Simulation summary

CaV<sub>4</sub>O<sub>11</sub> (C2/m)
functional: DFT-HSE06
calculated smallest direct gap: 3.71 eV

LiIn<sub>4</sub>Se<sub>5</sub> (I4/m)
functional: PBEsol with the coupling to phonons
Sommerfeld coefficient: 11.42 mJ/(mol K²)

Ba<sub>3</sub>Mg<sub>4</sub>Cd<sub>2</sub>As<sub>6</sub> (I4/mmm), carriers: both
functional: HSE06 with spin-orbit coupling where it matters, over all directions
average electron effective mass: 0.35 m0

GaS (gallium monosulfide) (C2/m)
functional: HSE06+D3
calculated band-gap energy: 2.65 eV
experiment: GaS (P63/mmc): band gap 2.55 eV (derivative of transmittance and reflectance spectra)